First-principles data

HSE06 hybrid DFT run on BIBO (bismuth triborate) finished: mean atomic volume = 12 Å³/atom; vs experimental value: volume = 11.13 Å³/atom (diffraction)
r²SCAN0 run on cubic calcium titanate (Pm-3m) finished: mean atomic volume = 11 Å³/atom; vs experimental value: CaTiO3 (Pnma): volume = 11.18 Å³/atom (diffraction)